Ta-Ti-W-Al compound TaTi2W3Al2 (C2) / revTPSS / density of electronic states g(E) within roughly 0.2 eV on either side of the Fermi level 1.089 states/eV per atom
BaSrRu2O6 (Imm2), +1.5% uniaxial strain along [001] / r2SCAN / lattice constant a 5.590 Å / unit cell dimension b 7.902 Å / c-axis lattice parameter 5.741 Å / volumetric mass density 6.851 g/cc / average nearest-neighbor distance 2.122 Å / shortest Sr–neighbor distance in the first coordination shell 2.575 Å
ordered HfSe1.25S0.75 (Pm), ordered Pm structure with 46% unlike-atom pairs / PET-OMAD-S+D3(BJ) (machine-learned potential) / energy relative to the Pm ordering with 54% unlike pairs -0.500 meV atom⁻¹
PdSn4 (Ccce), +1% uniaxial strain along [100] / PBEsol / volume 23.7 Å^3/atom; vs expt.: unstrained PdSn4 (Ccce): volume 23.55 Å³/atom (diffraction)
GeMoF6 (R-3) / PBEsol / volumetric mass density 3.689 g/cc / average nearest-neighbor distance 1.990 Å / lattice constant a 5.510 Å / c-axis lattice parameter 14.51 Å / mean bond length between the Mo site and its 6 nearest neighbours 1.958 Å
Si5H10N2Te2 (C2/c), under 6 GPa pressure / r²SCAN+rVV10 / lattice constant a 10.90 Å / unit cell dimension b 9.591 Å / c-axis lattice parameter 8.634 Å / volumetric mass density 3.201 g/cc / average nearest-neighbor distance 1.605 Å / mean bond length between the Si site and its 2 nearest neighbours 1.473 Å
C8H5ClN4 (P-1), under 3 GPa pressure / r²SCAN+D3(BJ) (remark: doubtful: two programs disagree under rVV10) / hole conductivity effective mass (directional harmonic mean) 1.319 m0
Mn-Co-Al compound MnCo5Al6 (Cmmm) / optPBE-vdW (remark: doubtful: it includes the strain energy of another functional's geometry) / E_form -0.53 eV atom⁻¹
Al3B2As5 (Imm2) / PBEsol / volume 18.9 Å^3/atom
Ag2CdSnTe4 (I-42m), +2% uniaxial strain along [001] / WC / optical reflectance for 589 nm light 31.32 % / refractive index at a wavelength of 589 nm 3.287 / imaginary part of the refractive index at 589 nm 0.876 / refractive index at a wavelength of 193 nm 1.231 / imaginary part of the refractive index at 193 nm 1.964
PbCdS2 (P3m1), at 2 GPa / GLLB-SC / calculated band gap 2.27 eV
Pb4CaO5 (lead calcium oxide) (I4/m) / MACE-MPA-0 (machine-learned potential) / E_form -1.55 eV atom⁻¹
ZrHgAg2S2Te2 (C2) / PET-MAD-S 1.6 (machine-learned potential) / lowest zone-center optical phonon frequency (negative if imaginary) 23.79 cm⁻¹
Co-Pt-Ni compound Co2Pt4Ni3 (C2/m) / PBEsol / net spin moment 0.77 Bohr magnetons per atom
Ti-Co-Al compound Ti4CoAl3 (Cm), under biaxial strain of +0.5% in the (001) plane / HSE06 / volume 15.4 Å^3/atom
Cu2AlInO4 (R-3m) / r2SCAN / stiffness matrix element C33 465.8 GPa / stiffness matrix element C44 27.27 GPa / VRH Poisson's ratio 0.351 / longitudinal wave velocity of the polycrystalline aggregate 6.215 km/s / polycrystalline transverse sound velocity 2.978 km/s / Debye temperature (elastic) 438.6 K
ZrNb2Mn (P4/mmm), +4.5% uniaxial strain along [110] / PBEsol / volume 16.8 Å^3/atom
hcp Cu, under biaxial strain of +4.5% in the (0001) plane / LDA (remark: without LO-TO splitting) / top zone-centre optical mode 280 cm⁻¹
GeMoSe3Te (Pm), in the SnMoSe3Te lattice / HSE06 / density of electronic states g(E) within roughly 0.2 eV on either side of the Fermi level 0.286 states/eV per atom
C14H4S12 (P-1), under 6 GPa pressure / rVV10 / lowest zone-center optical phonon frequency (negative if imaginary) 72.20 cm⁻¹
Hf4InC3 (P63/mmc) / OFR2 / density of electronic states g(E) within roughly 0.4 eV on either side of the Fermi level 0.211 states/eV per atom
Fe-Co compound Fe2Co7 (P-31m) / MACE-MPA-0 (machine-learned potential) / G_VRH 56.18 GPa / VRH Young's modulus 150.1 GPa / stiffness matrix element C11 277.1 GPa / stiffness matrix element C12 106.6 GPa / stiffness matrix element C13 74.14 GPa / stiffness matrix element C33 310.4 GPa
AlAsO4 (P1) / DD-r²SCANH / calculated band gap 5.82 eV
BiSF (P63mc), in the BiSeF lattice / PET-MAD-S 1.6+D3(BJ) (machine-learned potential) / bulk modulus K 18 GPa